Calculated properties

crystal; space group; case; method; volume [Å³ per atom]; measured
A15 Nb3Ge; Pm-3n; -1.5% uniaxial strain along [001]; r2SCAN; 17; unstrained Nb3Ge (Pm-3n): volume 17.25 Å³/atom (diffraction)
HgCdSTe; P3m1; -; r2SCAN; 30; -
CaCuIn₂; Cmcm, No. 63; at 0.5 GPa; r2SCAN; 22; CaCuIn2 (Cmcm) at ambient pressure: volume 22.09 Å³/atom (diffraction)
Ba₂AuCu; P4/mmm, No. 123; -; r2SCAN; 31; -
Nb₄Mn; I4/m, No. 87; (001) plane strained biaxially by +1%; HSE06; 17; -
Zn₃CdBi₂P₂N₈; P1, No. 1; -; PET-MAD-S 1.6 (machine-learned potential); 13; -
Cs₂MgC₂O₆; R-3m, No. 166; -; MACE-MPA-0 (machine-learned potential); 17; -
Sc₂Cl₂IBr₃; P1, No. 1; -; r²SCAN+D3(BJ); 31; -
Ta₄AlW₅; P4/mmm, No. 123; (001) plane strained biaxially by +0.5%; r2SCAN; 17; -
TiNbWAl; P4mm, No. 99; at 7.5 GPa; HISS+SOC; 16; -
NaAuICl; R3m, No. 160; -; optPBE-vdW; 34; -
In₂Ga₂N₃As; Pm, No. 6; -; PBEsol; 16; -